## MgCd4ZnS6 [P3m1], -1.2% biaxial strain in the (10-10) plane
PBEsol results
computed band gap: 1.3 eV

## tetragonal GaAl2As3 [I-4m2], lattice fixed to that of GaAl2P3
PBEsol results
computed min. direct gap: 1.413 eV

## trigonal SnPt2Se6 [P-3m1]
rev-vdW-DF2 results
density of states within about 0.2 eV of the Fermi energy: 0.164 states/eV per atom

## orthorhombic PtCuAl4 [Cmmm]
PET-MAD-S 1.6 (machine-learned potential) results
remark: without LO-TO splitting
highest Γ-point phonon frequency: 377 cm-1

## cubic ScZr2Al [Fm-3m]
rSCAN results
density of states within about 0.2 eV of the Fermi energy: 0.803 states/eV per atom
mean magnitude of the group velocity on the Fermi surface: 2.744 10⁵ m/s

## tetragonal HfVO4 [I-4m2], ferromagnetic (110) planes stacked antiferromagnetically
PBEsol results
largest atomic spin magnetic moment: 0.588 μB
ΔE with respect to the FM-initialized state: 73.32 meV per V atom

## orthorhombic YPb2NbO6 [Amm2]
MACE-MPA-0 (machine-learned potential) results
lowest ω_opt(Γ) (< 0 if imaginary): 44.32 cm-1

## rhombohedral SnSi4C5 [R3m], biaxially strained by +1% in the (0001) plane, cell otherwise fixed
PBE+D3 results
CBM effective mass: 0.37 mₑ

## trigonal InGaAlSb3 [P3m1], -1% uniaxial deformation along [1-100]
PBEsol results
ΔE vs. the undeformed cell: 0.521 meV/atom
σ_uniaxial (tensile > 0): -0.586 GPa

## orthorhombic Mo2CrN3 [Cmc2_1], ε_biax = +1.2% in the (001) plane
LDA results
density of states within about 0.4 eV of the Fermi energy: 0.635 states/eV per atom

## monoclinic SnSi11 [Cm]
LDA results
remark: doubtful: it includes the strain energy of another functional's geometry
enthalpy of formation: 0.1 eV/atom

## hexagonal In2SeS [P6_3mc]
PBE+D3(BJ) results
hole effective mass mh* harmonically averaged over directions: 0.203 mₑ
Voigt–Reuss–Hill shear modulus: 15.44 GPa
Young's modulus (Voigt–Reuss–Hill average): 39.44 GPa
elastic stiffness c11: 69.01 GPa
elastic stiffness c12: 23.18 GPa

## Pt3NiGeSi3 [Pm], +2% uniaxial strain along [100]
MACE-MPA-0 (machine-learned potential) results
average volume per atom: 15 Å^3/atom

## zinc-blende GaN, ε_biax = +2% in the (110) plane
r²SCAN+D4 results
average volume per atom: 12 Å^3/atom
measured: unstrained GaN (P63mc): volume 11.52 Å³/atom (diffraction)

## monoclinic SnSi5Ge6 [C2]
PBE results
remark: without LO-TO splitting
highest Γ-point phonon frequency: 390 cm-1

## monoclinic Hg5Se2Te3 [C2]
PBE results
a: 14.53 Å
unit-cell edge length b: 6.513 Å
unit-cell parameter c: 10.27 Å
theoretical density: 7.455 g cm⁻³
mean nearest-neighbor separation: 2.769 Å
conventional unit cell angle β: 135.0 deg